Calculated properties

We ran PBEsol on Ca8SnGeP2 (I4/mmm, #139) (at 3 GPa) and found that its min. optical phonon freq. at Γ (imag. as negative) is 85.27 cm^-1.
When BiSb3O8 (C2, #5) (+3% biaxial strain in the (001) plane) is calculated with MS1, the volume per atom is 13.7 Å³/atom.
When Fr2MnCdBrCl5 (Cm, #8) is calculated with HSE06, the D_calc is 4.401 g/cc, the average nearest-neighbor distance is 2.828 angstrom, the length of lattice vector a is 13.20 angstrom, the unit cell dimension b is 7.642 angstrom, the cell length c is 6.512 angstrom and the angle between the a and c axes of the conventional cell is 90.22 degrees.
When RbAuF4 (Immm) is calculated with PBEsol, the mean electronic dielectric constant ε∞ is 2.528 and the n_avg (long-wavelength limit, mean over directions) is 1.590.
When AlNbO4 (P2/c, #13) is calculated with mBJ, the me* is 1.73 m₀.
When TiMo5Al2C4 (P3m1, #156) is calculated with r2SCAN+rVV10, the volume per atom is 12.3 Å³/atom.
When CrSi2 (Fddd, #70) (+1% biaxial strain in the (001) plane) is calculated with rev-vdW-DF2, the min. optical phonon freq. at Γ (imag. as negative) is 176.1 cm^-1.
We ran optPBE-vdW on IrCuZnSn (I-4m2, #119) and found that its density of states within about 0.2 eV of the Fermi energy is 0.420 states/eV per atom and its avg. Fermi velocity vF is 4.639 10⁵ m/s.
We ran PBEsol+SOC on Ba2LuZrO6 (C2/m, #12) and found that its density of states within about 0.2 eV of the Fermi energy is 1.025 states/eV per atom.
When WInO4 (Cmmm, #65) (+1% biaxial strain in the (001) plane) is calculated with vdW-DF-cx, the density of states within about 0.2 eV of the Fermi energy is 0.208 states/eV per atom, the E_strain is 2.048 meV per atom and the mean in-plane normal stress in the tension-positive convention is 2.696 GPa.
When Ga5Al2SbAs6 (R3m, #160) (+3% uniaxial strain along [11-20], other dimensions held) is calculated with HISS+SOC, the theoretical smallest direct gap is 0.580 eV, the E_strain is 9.550 meV per atom and the applied uniaxial stress (σ > 0 for tension) is 4.254 GPa.
We ran GW (G0W0 from r2SCAN) on In2Al2PAs3 (P-4m2) and found that its theoretical smallest direct gap is 1.768 eV.
We ran PBEsol on La4Al3PtGe4 (C2) and found that its volume per atom is 22.9 Å³/atom.
When CsKSb2SSe3 (P1, #1) (-1.5% biaxial strain in the (001) plane) is calculated with CAM-B3LYP, the theoretical smallest direct gap is 4.864 eV.
When K2LaYTe4 (P2/m, #10) is calculated with vdW-DF-cx, the volume per atom is 36.5 Å³/atom.
We ran LDA on BeZnCdS2Se (P21, #4) and found that its hole effective mass mh* harmonically averaged over directions is 0.376 m₀ and its ΔH_mix relative to Be2CdS2Se (Cmc21) and Zn2CdS2Se (Cmc21) is 1.697 meV per atom.
We ran r2SCAN on ZrCoSi2 (R-3m, #166) and found that its formation energy per atom is -0.70 eV atom⁻¹.
We ran PBEsol+DMFT on NbRhSi (F-43m, #216) and found that its maximum dynamically screened moment of a d shell in the paramagnetic state is 0.037 μB and its largest equal-time local magnetic moment of any d shell is 1.708 μB.
We ran HSE06 on RbNaAu4P2 (I-4, #82) and found that its theoretical band gap Eg is 0.90 eV.
When MgCN2 (R-3m, #166) (+2% biaxial strain in the (0001) plane) is calculated with HSE06, the theoretical smallest direct gap is 5.652 eV.
When AuCuSb (F-43m, #216) (on the lattice of AuSnSb) is calculated with r2SCAN, the average nearest-neighbor distance is 2.940 angstrom and the mean bond length between the Cu site and its 4 nearest neighbours is 2.940 angstrom.
We ran r2SCAN on AgRhS2 (P3m1, #156) and found that its formation energy per atom is -0.41 eV atom⁻¹.
When TiSi2C3 (P3m1, #156) is calculated with HSE06, the theoretical smallest direct gap is 2.040 eV.
When TiRhPdAg (Pmmm, #47) (on the lattice of ZrRhPdAg) is calculated with LDA, the density of states within about 0.2 eV of the Fermi energy is 0.406 states/eV per atom and the avg. Fermi velocity vF is 2.579 10⁵ m/s.
When Sb2Se3 (P21/m, #11) is calculated with PBEsol, the volume per atom is 28.4 Å³/atom. When Sb2Se3 (Pnma) is measured, the volume is 27.09 Å³/atom (diffraction).
We ran HSE06 on CaInO2Cl (C2/m, #12) and found that its length of lattice vector a is 11.18 angstrom, its unit cell dimension b is 3.942 angstrom, its cell length c is 8.662 angstrom, its D_calc is 3.999 g/cc, its average nearest-neighbor distance is 2.263 angstrom and its angle between the a and c axes of the conventional cell is 104.7 degrees.
When Ca2LaTaO6 (R-3, #148) (-1.6% biaxial strain in the (0001) plane) is calculated with PBE0, the theoretical band gap Eg is 6.32 eV.
We ran r2SCAN on RbKNa2Se2 (P4mm, #99) and found that its length of lattice vector a is 4.810 angstrom, its cell length c is 7.786 angstrom, its D_calc is 3.028 g/cc, its average nearest-neighbor distance is 3.080 angstrom and its Se–neighbour distance averaged over the 4 closest atoms is 2.923 angstrom.
When Ta2Nb4MoW5 (Cm) is calculated with HSEsol, the volume per atom is 16.3 Å³/atom.
When Sr2AgAu3Al6 (P-6m2, #187) is calculated with HSE06, the theoretical band gap Eg is 0.00 eV.
When AlBiO4 (Cmmm, #65) is calculated with RPA@r2SCAN, the formation energy per atom is -1.86 eV atom⁻¹.
We ran PBEsol on MgIrZn (Imma, #74) and found that its room-temperature resistivity is 18.6 μΩ-cm.